Calculated properties

MACE-MPA-0 (machine-learned potential) run on Sc2O3 (Pbcn) finished: VRH shear modulus G = 87.93 GPa, modulus of elasticity (Hill average) = 225.2 GPa; vs experiment: Sc2O3 (Ia-3): shear modulus 90.5 GPa (on a polycrystal); Sc2O3 (cubic, Ia-3): Young's modulus 220 GPa (293 K)
GFN1-xTB (tight binding) run on PbGeSi4N8 (R3m, No. 160) finished: m_h* (harmonic average over directions) = 2.953 m_0